DFT results

[r2SCAN] boron subphosphide (B6P) [R-3m, No. 166], at 15 gigapascals (remark: doubtful): directional harmonic mean hole mass ⟨1/mh*⟩⁻¹ = 0.677 m0
[r2SCAN] CrFeMn2Ta2 [C2/m, No. 12] (remark: doubtful): E_form = -0.05 eV atom⁻¹
[HSE06] CaNiRhSn2 [I-4m2, No. 119]: computed band-gap energy = 0.00 eV
[LDA] ordered HgS0.5Te0.5 [I-42d, No. 122]: computed band-gap energy = 0.00 eV
[r2SCAN] CuSiPS [R3m]: conduction-band effective mass = 0.33 m0
[MVS] ordered Sr0.75Ca0.25S [P4/mmm, No. 123] (remark: doubtful): conduction-band effective mass = 0.42 m0
[r2SCAN] Al3GaSb2SnTe [Cm, No. 8]: E_form = -0.21 eV atom⁻¹
[PET-OMAD-S (machine-learned potential)] silver aluminum sulfide (AgAlS2) [P3m1, No. 156]: average volume per atom = 17.9 Å3/atom [expt.: volume = 18.14 Å³/atom (diffraction)]
[HSEsol] SrPd2In [P63/mmc], -0.5% uniaxial strain along [11-20]: average DOS within approximately ±0.2 eV of the Fermi level = 0.366 states/eV per atom, total energy per atom referenced to zero strain = 0.260 meV/atom, σ (uniaxial, tension positive) = -0.672 GPa
[vdW-DF2] AlGaRh2Y [Fmm2, No. 42]: average DOS within approximately ±0.4 eV of the Fermi level = 0.537 states/eV per atom, ΔE_mix vs. I4/mmm YRh2Ga2 and I4/mmm YRh2Al2 = -8.284 meV/atom
[PBEsol] Cd3HgS3Te [P3m1]: elastic tensor component C44 = 12.35 GPa, ν (Hill average) = 0.374, longitudinal wave velocity of the polycrystalline aggregate = 3.544 km s⁻¹, shear sound speed (polycrystalline) = 1.591 km s⁻¹, elastic-constant Debye temperature TD = 178.1 K
[r2SCAN] NbSnZr [I4/mmm, No. 139]: lattice parameter a = 4.045 angstrom, unit-cell parameter c = 15.57 angstrom, theoretical density = 7.895 g/cm^3, average nearest-neighbor distance = 2.898 angstrom, shortest Sn–neighbor distance in the first coordination shell = 2.917 angstrom, longest center-to-vertex distance in the Sn coordination polyhedron = 2.960 angstrom
[MS-PBEl] AsHfNi [P63/mmc, No. 194]: average volume per atom = 15.5 Å3/atom
[LAK] AlPd2ScSr [I-4m2, No. 119]: E_form = -0.66 eV atom⁻¹
[MACE-MPA-0 (machine-learned potential)] BiLaO2S [P21/m, No. 11]: E_form = -2.15 eV atom⁻¹
[PBEsol] CsInS2 [R-3m, No. 166]: conduction-band effective mass = 0.20 m0
[SevenNet-l3i5 (machine-learned potential)] CsH2PtRb [R3m, No. 160] (remark: doubtful: it relaxed to a cell whose proportions differ from the given one's by over 8%): elastic tensor component C44 = 5.88 GPa, ν (Hill average) = 0.320, longitudinal wave velocity of the polycrystalline aggregate = 2.140 km s⁻¹, shear sound speed (polycrystalline) = 1.100 km s⁻¹, elastic-constant Debye temperature TD = 115.8 K
[PET-MAD-S 1.6 (machine-learned potential)] Cd2Mg2STe3 [Amm2, No. 38]: bulk modulus K = 41 GPa
[r²SCAN+rVV10] Ca2N2Ru [I4/mmm, No. 139]: average DOS within approximately ±0.2 eV of the Fermi level = 0.451 states/eV per atom
[LDA] Ba3Fe2O9Pb [P-3m1, No. 164] (remark: not the ground state; doubtful: it includes the strain energy of another functional's geometry): E_form = -2.18 eV atom⁻¹
[PBEsol] CsBe2BO3F2 [R32]: theoretical density = 3.374 g/cm^3, average nearest-neighbor distance = 1.625 angstrom, lattice parameter a = 4.466 angstrom, unit-cell parameter c = 21.18 angstrom, average distance from the Cs site to its 6 nearest neighbors = 2.950 angstrom [expt.: a = 4.439, c = 21.125 Å (single crystal)]
[r2SCAN] Rb2MgH4 [I4/mmm]: theoretical density = 2.723 g/cm^3, average nearest-neighbor distance = 2.274 angstrom, lattice parameter a = 4.145 angstrom, unit-cell parameter c = 14.14 angstrom, average distance from the Rb site to its 9 nearest neighbors = 2.934 angstrom
[DD-RSH-CAM] Pb5SrTe6 [C2/m, No. 12], (010) plane strained biaxially by +4.5%, remaining dimensions unchanged: computed direct band gap = 1.491 eV
[HSE06] ordered Mg0.4Zn0.6O [I-4m2, No. 119], at 1.5 gigapascals: computed band-gap energy = 3.15 eV [expt.: Mg0.4Zn0.6O (alloy, wurtzite, P63mc): optical gap = 4.35 eV (film, 298 K, direct-gap plot, excitonic edge, barrier layer, optical transmittance)]